Computed values

At the HSE06 level, FeCo10Ni (Pmm2) (P = 10 GPa) shows a calculated bandgap energy of 0.00 eV. At the PBEsol level, Sr2Cu3O5 (Cmmm) shows a calculated bandgap energy of 0.00 eV. According to DD-RSH-CAM, Xe (xenon) (P63/mmc) has a calculated bandgap energy of 10.31 eV. In experiments on Xe (Fm-3m), the band gap is 9.29 eV. According to LDA, Tl2NbBr6 (C2/m) has a calculated bandgap energy of 0.00 eV. At the r2SCAN level, Ti2Co (I4/mmm) shows a calculated bandgap energy of 0.00 eV. In experiments on Ti2Co (Fd-3m), the band gap is 0 eV (a metal, no gap). According to PBEsol, FeCoNi6 (Cmcm) (+0.5% isotropic strain within the (010) plane) has a calculated bandgap energy of 0.00 eV. At the LC-ωPBE level, Sb4O2S2TeSe (P-1) (P-1 configuration, 100% heteroatomic pairs) shows a calculated bandgap energy of 5.50 eV. At the HSEsol level, Pd2Ge3 (P63/mmc) shows a calculated bandgap energy of 0.00 eV. At the HSE06 level, Sc2BiSe (R3m) shows a calculated bandgap energy of 0.00 eV. According to HSE06, FeRh2In3 (P4/mmm) (remark: not the ground state) has a calculated bandgap energy of 0.00 eV. At the HSE06 level, Ag2TiBr6 (R-3) shows a calculated bandgap energy of 2.02 eV. According to LDA, alpha-strontium metasilicate (C2/c) (-1.5% isotropic strain within the (010) plane) has a calculated bandgap energy of 4.67 eV.